DFT results

At the OFR2 level, tetragonal YNi2Si2 (space group I4/mmm) (-2% biaxial strain parallel to (110)) shows a volume of 14.3 Å³/atom. When unstrained YNi2Si2 (I4/mmm) is measured, the volume is 14.97 Å³/atom (diffraction).
According to N12, CaAl2SiSn (space group P3m1) has a volume of 22.2 Å³/atom.
At the r²SCAN level, tetragonal K4OBrI (space group I4mm) shows a volume of 33.0 Å³/atom.
According to r²SCAN, trigonal SnGeSi6 (space group P3m1) has a volume of 22.1 Å³/atom.
According to PET-OMAD-S+D3(BJ) (machine-learned potential), tetragonal Zn2Be3Te5 (space group I-4m2) has a volume of 23.5 Å³/atom.
According to GFN1-xTB (tight binding), rhombohedral Al4PAs2Sb (space group R3m) has a volume of 22.4 Å³/atom.
According to r²SCAN, tetragonal SnAu2InSb2 (space group P-4m2) has a volume of 25.7 Å³/atom.
According to r²SCAN, orthorhombic Tl2H2I3Br (space group Fmm2) (-1% biaxial strain parallel to (001)) has a volume of 32.3 Å³/atom.
According to OFR2, A15 Nb3Ge (space group Pm-3n) (+1.5% uniaxial strain parallel to [001]) has a volume of 16.8 Å³/atom. Experiment gives unstrained Nb3Ge (Pm-3n) a volume of 17.25 Å³/atom (diffraction).
At the r2SCAN0 level, Ba2SeTe (space group R3m) shows a volume of 39.9 Å³/atom.
At the r2SCAN+D3(BJ)-ATM level, rhombohedral SrAg2Ga (space group R-3m) (+0.8% uniaxial strain parallel to [1-100]) shows a volume of 24.0 Å³/atom.
According to GGA-PBEsol, monoclinic NaTlTeSe4 (space group Cm) has a volume of 27.1 Å³/atom.